Calculations on body-centered cubic gold with r2SCAN meta-GGA yield a mean atomic volume of 17.6 Å^3/atom. In experiments on Au (Fm-3m), the volume is 16.88 Å³/atom (293 K, diffraction).
Calculations on a 2D form of HfSn2S2Se4 (C2/m, No. 12) (2 layers) with DFT-LDA yield a conduction band minimum below the vacuum level of 5.82 eV.
Calculations on Se-site Cl (site 1 of 3) in TaSn3S4Se4 (Pm, No. 6) (1 in 8) with optB88-vdW (remark: doubtful: it includes the strain energy of another functional's geometry) yield a substitution energy E_sub of -1.22 eV.
Calculations on the (110) surface of CoCu2Al2 (I4mm) (6.3 Å film) with HISS yield a magnetic moment per atom of 0.36 μ_B/atom.